{"compound": "alpha-iron", "observed": "a = 2.86 Å (α, bcc, 293 K), density 7.8 g/cm³ (bcc)", "method": "DFT (PBE)", "lattice constant a [Å]": 2.830, "mass density [g cm⁻³]": 8.186, "⟨d_NN⟩ [Å]": 2.451}
{"compound": "ordered W0.75Mo0.25O3", "space_group": "Cm, No. 8", "system": "at 7.5 GPa", "method": "r2SCAN meta-GGA", "remark": "doubtful: the cells may differ in a second way, such as a distortion that only some of them made, so their differences needn't come from the stated change", "lattice constant a [Å]": 10.64, "unit cell dimension b [Å]": 10.65, "cell length c [Å]": 3.808, "⟨d_NN⟩ [Å]": 1.784, "d_min(O–first shell) [Å]": 1.730, "longest O bond length in the first coordination shell [Å]": 1.977}
{"compound": "ordered Ta0.5Nb0.5Fe2Al", "space_group": "R-3m, No. 166", "method": "DFT (PBE)", "lattice constant a [Å]": 4.177, "cell length c [Å]": 20.46, "mass density [g cm⁻³]": 8.883, "⟨d_NN⟩ [Å]": 2.557}
{"compound": "ordered Hf0.5Zr0.5O2", "space_group": "Pc, No. 7", "system": "+1% biaxial strain in the (010) plane", "method": "DFT (PBEsol)", "lattice constant a [Å]": 5.078, "unit cell dimension b [Å]": 5.194, "cell length c [Å]": 5.098, "mass density [g cm⁻³]": 8.244, "⟨d_NN⟩ [Å]": 2.069, "d_min(Hf–first shell) [Å]": 2.036}
{"compound": "Sc3In2AlN6", "space_group": "C2/m, No. 12", "system": "+3% biaxial strain in the (001) plane", "method": "DFT (PBE)", "lattice constant a [Å]": 14.25, "unit cell dimension b [Å]": 3.313, "cell length c [Å]": 6.281, "mass density [g cm⁻³]": 5.452, "⟨d_NN⟩ [Å]": 2.219, "d_min(In–first shell) [Å]": 2.305}
{"compound": "post-perovskite calcium iridate", "system": "+1% biaxial strain in the (001) plane", "observed": "CaIrO3 (Cmcm): a = 3.143, b = 9.882, c = 7.302 Å (diffraction, on the paper's own axes)", "method": "DFT (PBE)", "lattice constant a [Å]": 3.242, "unit cell dimension b [Å]": 9.951, "cell length c [Å]": 7.315, "mass density [g cm⁻³]": 7.891, "⟨d_NN⟩ [Å]": 2.092, "d_min(Ca–first shell) [Å]": 2.336}
{"compound": "Ru5Ir", "space_group": "R32, No. 155", "method": "r2SCAN meta-GGA", "lattice constant a [Å]": 4.701, "cell length c [Å]": 12.85, "mass density [g cm⁻³]": 14.13, "⟨d_NN⟩ [Å]": 2.651, "d_min(Ru–first shell) [Å]": 2.650, "longest Ru bond length in the first coordination shell [Å]": 2.716}
{"compound": "Ta2CrV2N5", "space_group": "P3m1, No. 156", "method": "DFT (PBEsol)", "lattice constant a [Å]": 2.815, "cell length c [Å]": 13.51, "mass density [g cm⁻³]": 10.49, "⟨d_NN⟩ [Å]": 2.088, "d_min(N–first shell) [Å]": 2.049, "longest N bond length in the first coordination shell [Å]": 2.188}